monoclinic LiMn3O2(BO3) [Pm] by r2SCAN+U -> volume 12 Å³ per atom
monoclinic Li5Fe3O8 [P2/m] by r2SCAN+U -> volume 9 Å³ per atom
Y5FeSb3 [P63/mcm] by r²SCAN -> net moment 0.0 μB per atom
triclinic BaBeSn2S6 [P1] by r²SCAN -> energy of formation -1.0 eV per atom
monoclinic Eu2BS3Br [Cc] by r2SCAN+rVV10 -> net moment 2.0 μB per atom
orthorhombic Fe5Si2P [Cmcm] by r²SCAN -> net moment 0.0 μB per atom
YPaO4 [R-3m] by an optimally tuned hybrid (PBE-based) -> tuned share of exact exchange at short range 23.9 %, spread of the Wannier function that it's tuned on 1.45 Å²
inverse perovskite Ca3TlN by GGA-PBE -> energy of formation -0.6 eV per atom
rhombohedral ThOBr [R-3m] by r2SCAN+rVV10 -> volume 24 Å³ per atom
NaCdVO4 [Cmcm] by r²SCAN -> volume 13 Å³ per atom [expt.: volume 13.19 Å³/atom (diffraction)]
tetragonal CsCo2S2 [I4/mmm] by GGA-PBE -> volume 20 Å³ per atom
cubic La6Sn2C [Fm-3m] by the learned potential PET-MAD, at its own relaxed structure and not DFT's -> volume in a learned potential, at its own relaxed structure 29.88 Å³ per atom, formation energy in a learned potential, at its own relaxed structures -0.548 eV per atom, energy above rivals in a learned potential, at its own relaxed structures 26 meV per atom
AgNiF4 [P-1] by GGA-PBE -> net moment 0.1 μB per atom
monoclinic LiBe4AlN4 [P2/c] by r²SCAN -> net moment 0.0 μB per atom
tetragonal Na3Li4Ca4Bi5 [I-4], temperature: 300, doping: 20 by r²SCAN -> complexity factor with 10²⁰ electrons per cm³ at 300 K 3.2, ratio of the best axis's peak power factor with electrons at 300 K to the worst axis's at that doping 1.1, complexity factor with 10²⁰ holes per cm³ at 300 K 2.3, ratio of the best axis's peak power factor with holes at 300 K to the worst axis's at that doping 1.2
tetragonal ScPt4AuGe [P4/mmm], spin-unpolarized by r²SCAN -> calculated band gap 0.0 eV